* C12H10P2Te2 in P1, #1: rVV10 (remark: doubtful: it relaxed to a cell whose proportions differ from the given one's by over 8%) formation energy 0.12 eV/atom
* HfV2N2 in Immm: r2SCAN+SOC formation energy -1.30 eV/atom
* Au2Ba in P6/mmm, #191: WC (remark: doubtful: it includes the strain energy of another functional's geometry) formation energy -0.69 eV/atom
* WAu7 in Fm-3m: mBEEF formation energy 0.37 eV/atom
* MnO8Sn2Ta in Imm2, #44: HSE06 (remark: doubtful: it includes the strain energy of another functional's geometry) formation energy -2.05 eV/atom
* GaIrSrTi in F-43m, #216: RPA@r2SCAN formation energy -0.14 eV/atom
* NaAgIn2Se4 in Aem2: WC (remark: doubtful: it includes the strain energy of another functional's geometry) formation energy -0.51 eV/atom
* Bi3CoLa2Rh4 in P-4m2, #115: r2SCAN formation energy -0.50 eV/atom
* BaGa2O6Sn in P4/mmm, #123: MS-PBEl formation energy -1.49 eV/atom
* HfSe5Te5Ti4 in P3m1, #156: SCAN+rVV10 (remark: doubtful: it includes the strain energy of another functional's geometry) formation energy -1.02 eV/atom
* S2Sc2Se3Zn2 in P-3m1, #164: HSE06+D3(BJ) formation energy -1.19 eV/atom
* Au2CdS4Sn in Pmn2_1, #31: r2SCAN formation energy -0.32 eV/atom
* AgCNO in Cm, #8: r2SCAN+rVV10 formation energy -0.27 eV/atom
* AlCoTi in P-62m, #189: LDA (remark: doubtful: it includes the strain energy of another functional's geometry) formation energy -0.57 eV/atom
* In2Mn6N in P4/mmm, #123: PET-OMat-S (machine-learned potential) formation energy 0.00 eV/atom
* Hg2Zn5O7 in I-4m2: r2SCAN formation energy -1.21 eV/atom
* SrNb2O5 in Cmmm: r2SCAN formation energy -3.00 eV/atom
* O6Sn2Ti in P-31c, #163: MS0 (remark: doubtful: it includes the strain energy of another functional's geometry) formation energy -2.23 eV/atom
* F6PbRh in R-3, #148: r2SCAN formation energy -2.06 eV/atom
* Zn2La in Fd-3m: SCAN (remark: doubtful: it includes the strain energy of another functional's geometry) formation energy -0.37 eV/atom; vs expt.: Zn2La (Imma): formation enthalpy -101.1 kJ/mol (powder, 298 K, solution calorimetry in liquid tin)
* O12Sb6Te in R-3, #148: SevenNet-l3i5 (machine-learned potential) formation energy -1.24 eV/atom
* Ge2HfNiPd2 in P-4m2, #115: OFR2 (remark: doubtful: it includes the strain energy of another functional's geometry) formation energy -0.33 eV/atom
* HgMg2Se2Te in Cm, #8: WC formation energy -0.81 eV/atom
* AsCoNi in F-43m, #216: MACE-MPA-0 (machine-learned potential) formation energy -0.19 eV/atom